- YFe3 (R-3m), -2.4% biaxial strain in the (0001) plane, other dimensions held: GGA-PBE mean distance to the nearest neighbour 2.545 Å, shortest distance from Fe to its first shell of neighbours 2.424 Å, longest distance from Fe to its first shell of neighbours 2.519 Å
- ordered Sn0.25Ge0.5Si0.25O2 (No. 35): HSE06@PBE theoretical band gap 3.6 eV
- zirconium nitride (ZrN) (No. 194), -0.5% uniaxial strain along [0001]: r²SCAN (remark: doubtful) mean Fermi velocity 4.665 10⁵ m/s
- ordered Zn0.5Cd0.5Se (No. 156), +3.6% biaxial strain in the (0001) plane, other dimensions held: GGA-PBE hole mass (harmonic mean over directions) 0.182 m_e, energy relative to the unstrained cell 21.34 meV/atom, mean in-plane stress, positive in tension 3.425 GPa
- Te2MoO9 (No. 123), at 5 GPa: GGA-PBE lattice constant a 3.793 Å, lattice constant c 11.37 Å, density 5.026 g/cm³, mean distance to the nearest neighbour 1.892 Å, shortest distance from Te to its first shell of neighbours 1.897 Å, longest distance from Te to its first shell of neighbours 1.910 Å
- ordered Ba0.5Sr0.5ZrO3 (No. 123), +1.6% uniaxial strain along [100], other dimensions held: GGA-PBEsol energy relative to the unstrained cell 3.488 meV/atom, uniaxial stress, positive in tension 4.863 GPa
- germanium monosulfide (GeS) (No. 63), on the lattice of SnS: HSE06@PBE theoretical smallest direct gap 1.841 eV [observed: unstrained GeS (Pnma): smallest direct gap = 1.59 eV (single crystal, 295 K, photoreflectance)]
- trisulfur dichloride (S3Cl2) (No. 14): PBE+D3(BJ) volume 24 Å³ per atom
- K2SbNbO6 (No. 123): GGA-PBEsol volume 13 Å³ per atom
- calcium magnesium chloride (CaMgCl4) (No. 123): LDA (remark: doubtful) mean electron mass 0.41 electron masses
- palladium platinum cobalt oxide (Pd2PtCo3O6) (No. 12): r²SCAN theoretical band gap 0.0 eV
- ordered PtGe0.25Si0.75 (No. 36): GGA-PBEsol volume 15 Å³ per atom